Computed values

compound  space group  case  expt.  functional  remark  result
HfBi2NiO6  #146  -  -  PBEsol+U  -  volume 13.1 Å³ per atom
AlInGa2Sb4  P-4m2  -1.5% biaxial strain in the (100) plane  -  PBE  -  energy relative to the unstrained cell 4.022 meV/atom; mean in-plane stress, positive in tension -1.373 GPa
SiO2  #141  -  SiO2 (amorphous): electronic permittivity = 2.13; SiO2 (amorphous, fused quartz): refractive index = 1.46 (visible); SiO2 (quartz (amethyst), P3121): size of the birefringence = 0.009 (single crystal)  PBE+D3  -  mean electronic relative permittivity 3.264; long-wavelength refractive index (mean over directions) 1.807; birefringence (extraordinary less ordinary index) 0.019
ZrTaSiN  R3m  -  -  PBE  -  density of states within about 0.2 eV of the Fermi level 0.405 states/eV per atom; mean Fermi velocity 4.246 10⁵ m/s
cubic ZrBaO3  #221  +2% (111) biaxial strain  -  PET-MAD-S 1.6 (machine-learned potential)  -  energy relative to the unstrained cell 10.67 meV/atom; mean in-plane stress, positive in tension 5.635 GPa
CuGaO2  R3m  -  CuGaO2 (delafossite, R-3m): bulk modulus = 202 GPa (powder)  MACE-MPA-0 (machine-learned potential)  -  bulk modulus 96 GPa
SnCu2BaSe4  #40  ε_biax = -3% in the (001) plane, all other strains zero  -  PBE  doubtful  hole mass (harmonic mean over directions) 1.209 m_e
Ir2CoRuSi8  #10  -  -  PBEsol  doubtful: it includes the strain energy of another functional's geometry  formation energy -0.47 eV per atom
CdZn3O4  Amm2  -  -  PBE  -  volume 13.5 Å³ per atom
AlGaO3  #8  +2% (100) biaxial strain  -  BLYP+D3(BJ)  -  mean electron effective mass 0.32 electron masses
Cu2O  #224  +3% [111] uniaxial strain  unstrained Cu2O (Pn-3m): highest zone-centre phonon = 79 meV (Γ4- (Γ15-) mode)  PET-OMat-S (machine-learned potential)  without LO-TO splitting  highest zone-center phonon frequency 640 cm⁻¹
Ni4Gd2Si5  #63  -  -  PBE+U  -  volume 15.5 Å³ per atom
Ca2OsNaO6  #225  -  -  PBE  -  net magnetic moment 0.05 μB per atom
Cr3O  #163  -1.2% [0001] uniaxial strain  -  PBEsol  -  lattice constant a 4.565 Å; lattice constant c 8.797 Å; density 7.196 g/cm³; mean distance to the nearest neighbour 1.976 Å; shortest distance from O to its first shell of neighbours 1.973 Å; longest distance from O to its first shell of neighbours 1.999 Å
alpha-WO3  #129  -1% (001) biaxial strain  -  LDA  doubtful  hole mass (harmonic mean over directions) 1.618 m_e
ordered Cs0.25K0.75Cl  #221  ε_biax = +1.6% in the (001) plane, all other strains zero  -  CHGNet 0.3.0 (machine-learned potential)  -  energy relative to the unstrained cell 2.222 meV/atom; mean in-plane stress, positive in tension 0.580 GPa